Calculated properties

Compound, Space group, Case, Method, Result, lab value
V2CP MAX phase, -, "chromium at the vanadium position, 25% Cr", PBEsol, DOS near EF (about ±0.4 eV) 0.654 states/eV per atom, -
ScS, Immm, -, PBEsol, average volume per atom 17.1 A^3/atom, ScS (Fm-3m): volume = 17.23 Å³/atom (diffraction)